Ge8SSe5Te2 (Pm) / DFT (r2SCAN) / calculated band gap: 0.55 eV
Li₂Mn₃GaO₈ (R-3m, No. 166) / DFT-PBEsol / volume: 9.6 Å³/atom
tausonite (SrTiO₃), +1.5% biaxial strain in (001), no Poisson relaxation / DFT-PBEsol / mean electron mass: 0.55 m_e; vs measured: SrTiO3 (Pm-3m): electron mass = 1.8 mₑ (roughly, a density-of-states mass, at light doping, below 9 K, from the electronic specific heat, on Nb-doped single crystals)
ordered Ge₀.₅Si₂.₅N₄ (I-4, No. 82), biaxial ε_∥ = -0.8%, (001) plane / DFT-PBE / volume: 10.0 Å³/atom
NbMo₃S₈ (P-6m2, No. 187), +0.75% strain applied along the [0001] axis / DFT (LDA) / density of states within about 0.4 eV of the Fermi level: 0.190 states/eV per atom
CsKS (F-43m, No. 216) / r2SCAN+D4 / volume: 39.9 Å³/atom
MnPtNi₆ (P4/mmm, No. 123) / DFT (r2SCAN) / density of states within about 0.2 eV of the Fermi level: 1.022 states/eV per atom / spin polarisation near the Fermi level: -69.07 % / largest spin moment on one atom: 3.700 μB
ZrNCl, sheet, +0.75% uniaxial strain in its plane, at right angles to a shortest lattice vector / DFT-PBEsol / electron affinity: 4.76 eV
Sr₂InTaO₆ (P2₁/c, No. 14) / MACE-MPA-0 (machine-learned potential) / energy relative to the C2/m structure: -5.78 meV/atom
ordered HfSe₁.₅Te₀.₅ (Cm, No. 8), P3m1 site ordering / MACE-MPA-0+D3(BJ) (machine-learned potential) / energy relative to the P21/m order: -2.991 meV/atom
ScTaH₂ (Pmmm, No. 47), biaxial ε_∥ = +0.75%, (001) plane / DFT-PBE / density of states within about 0.2 eV of the Fermi level: 0.380 states/eV per atom / mean Fermi velocity: 3.527 10⁵ m/s
NiCdIn8 (C222) / PET-OMat-S (machine-learned potential) / shear modulus (Hill average): 5.58 GPa / Young's modulus (Hill average): 15.99 GPa / Poisson's ratio (Hill average): 0.431 / longitudinal speed of sound in a polycrystal: 2.559 km/s / transverse speed of sound in a polycrystal: 0.888 km/s / elastic Debye temperature: 102.1 K
SnSi5Ge6 (P3m1) / PET-MAD-S 1.6 (machine-learned potential) / volume: 22.5 Å³/atom
P-AuBr, +2.4% biaxial strain in (001), no Poisson relaxation / PBE+D3(BJ) / hole mass (harmonic mean over directions): 0.692 m_e / energy relative to the unstrained cell: 3.723 meV/atom / mean in-plane stress, positive in tension: 0.871 GPa
ordered Sc₀.₅In₀.₅N (P4/mmm, No. 123), +1.5% strain along [001], no Poisson relaxation / WC / hole mass (harmonic mean over directions): 0.521 m_e
ZrSSe (P3m1, No. 156), +1.2% strain applied along the [11-20] axis / GFN1-xTB (tight binding) (remark: doubtful: it relaxed to a cell whose proportions differ from the given one's by over 8%) / energy relative to the unstrained cell: 0.688 meV/atom / uniaxial stress, positive in tension: 0.802 GPa
YNbO₂Se₂ (P-4m2, No. 115) / DFT-PBE / lowest optical phonon at the zone centre (negative if imaginary): -103.7 cm⁻¹
cubic GeTe (Fm-3m) / DFT-PBEsol / bulk modulus: 57 GPa; vs measured: GeTe (R3m): bulk modulus = 35 GPa (synchrotron powder XRD in a diamond anvil cell)
Ta₃VO₁₀ (Pm, No. 6), external pressure of 5 GPa / DFT-PBEsol / calculated smallest direct gap: 1.671 eV
In4Te3S (Cmmm), +1.6% biaxial strain in the (001) plane / DFT-PBE (remark: doubtful: the gap is so narrow that the bands may be inverted) / mean electron mass: 0.29 m_e
GeSiO4 (Cmmm) / HSE03 / calculated band gap: 4.68 eV
ordered Zr₀.₂₅Ti₀.₇₅O₂ (Immm, No. 71), biaxial ε_∥ = +1%, (001) plane / GFN1-xTB (tight binding) / volume: 9.9 Å³/atom
AlInMnNi (P4/mmm, No. 123), biaxial ε_∥ = +2%, (001) plane / DFT-PBE / lattice constant a: 2.984 Å / lattice constant c: 13.32 Å / density: 7.148 g/cm³ / mean distance to the nearest neighbour: 2.632 Å / shortest distance from Mn to its first shell of neighbours: 2.639 Å / longest distance from Mn to its first shell of neighbours: 2.991 Å
HfWTi₂O₈ (Pmm2, No. 25), biaxial ε_∥ = -0.75%, (001) plane / DFT (r2SCAN) / density of states within about 0.4 eV of the Fermi level: 0.132 states/eV per atom
GaCdInO₄ (R3m, No. 160) / B3LYP / calculated smallest direct gap: 2.571 eV
Sn4SSeTe2 (Pm), -0.8% biaxial strain in the (001) plane / hybrid DFT (HSE06) / calculated band gap: 1.06 eV
ordered Hf₀.₇₅Zr₀.₂₅O₂ (Amm2, No. 38) / DFT-PBE / lattice constant a: 3.609 Å / lattice constant b: 7.216 Å / lattice constant c: 10.54 Å / density: 9.133 g/cm³ / mean distance to the nearest neighbour: 2.071 Å
MnFePt6 (P4/mmm), +1.5% biaxial strain in the (100) plane / DFT (r2SCAN) (remark: doubtful: it includes the strain energy of another functional's geometry) / energy relative to the unstrained cell: -1.835 meV/atom
Au (I4/mmm, No. 139) / DFT-PBEsol / volume: 17.1 Å³/atom; vs measured: Au (Fm-3m): volume = 16.96 Å³/atom (diffraction)
MgReSbBi (I4/mmm, No. 139), external pressure of 1 GPa / optB88-vdW / density of states within about 0.2 eV of the Fermi level: 0.793 states/eV per atom
LaZn₂AlAs (P4/nmm, No. 129) / PET-OMat-S (machine-learned potential) / energy of formation: -0.47 eV/atom
Pt5PdGe2Si (Pm) / DFT-PBE / volume: 15.5 Å³/atom